DFT results

1. monoclinic AuK3RbICl2 (space group Pm, monoclinic): r²SCAN maximum zone-centre vibrational frequency of the computational cell 146.3 cm⁻¹, ΔH_mix relative to Rb4AuICl2 (P2/m) and K4AuICl2 (P2/m) 4.653 meV/atom
2. orthorhombic MoHfCN (space group Pmn21, orthorhombic): r2SCAN+D3(BJ) average DOS within approximately ±0.2 eV of the Fermi level 0.522 states/eV per atom
3. orthorhombic Al2Zn4Ba2SiGe (space group Amm2, orthorhombic), ε_[001] = -2.25%, uniaxial: HSE mean atomic volume 21.8 Å³/atom
4. tetragonal indium gallium arsenide InGa5As6 (space group P-4m2, tetragonal): r²SCAN lattice parameter along the a axis 4.054 Å, c 17.27 Å, calculated density 5.342 g/cm3, average nearest-neighbor distance 2.474 Å
5. rhombohedral lanthanum copper silicide LaCuSi2 (space group R-3m, rhombohedral): PET-OMAD-S (machine-learned potential) K_0 92 GPa
6. ZrTe2 (space group Fd-3m): r²SCAN calculated density 5.906 g/cm3, average nearest-neighbor distance 2.918 Å, lattice parameter along the a axis 11.59 Å, average distance from the Zr site to its 6 nearest neighbors 2.918 Å; vs experimental value: ZrTe2 (P-3m1): density 6.38 g/cm³
7. orthorhombic ZnSiN2, -0.5% equibiaxial strain in (001): MACE-MPA-0 (machine-learned potential) mean atomic volume 10.5 Å³/atom
8. monoclinic In2Na2TeSe3 (space group C2, monoclinic): r²SCAN lowest zone-center optical phonon frequency (negative if imaginary) 46.65 cm⁻¹
9. trigonal indium gallium aluminum arsenide In2GaAlAs4 (space group P3m1, trigonal): HSE E_f -0.42 eV atom⁻¹
10. hexagonal GaInSSe (space group P63mc, hexagonal): PET-MAD-S 1.6+D3(BJ) (machine-learned potential) mean atomic volume 25.3 Å³/atom
11. monoclinic sodium silver niobium oxide NaAgNb6O16 (space group C2, monoclinic): r²SCAN mean atomic volume 12.4 Å³/atom
12. CsNa2SbSe3S (space group Cm): SOGGA11 (remark: doubtful: it includes the strain energy of another functional's geometry) E_f -0.59 eV atom⁻¹
13. rhombohedral gallium sulfide GaS (space group R-3m, rhombohedral), ε_[0001] = -1.5%, uniaxial: rev-vdW-DF2 (remark: without LO-TO splitting) highest optical phonon frequency at Γ 354 cm⁻¹; vs experimental value: GaS (3R rhombohedral R-3m): highest zone-centre phonon 362 cm⁻¹ (film, Raman)
14. L21 InAu2Hf: r²SCAN mean atomic volume 19.1 Å³/atom; vs experimental value: volume 17.28 Å³/atom (diffraction)
15. tetragonal intermetallic AgAl4 (space group I4/mmm, tetragonal), in the CuAl4 lattice: GGA-PBEsol average nearest-neighbor distance 2.736 Å, average distance from the Ag site to its 12 nearest neighbors 2.763 Å
16. monoclinic Sc6P3TeSe2 (space group C2/m, monoclinic): r²SCAN mean atomic volume 20.4 Å³/atom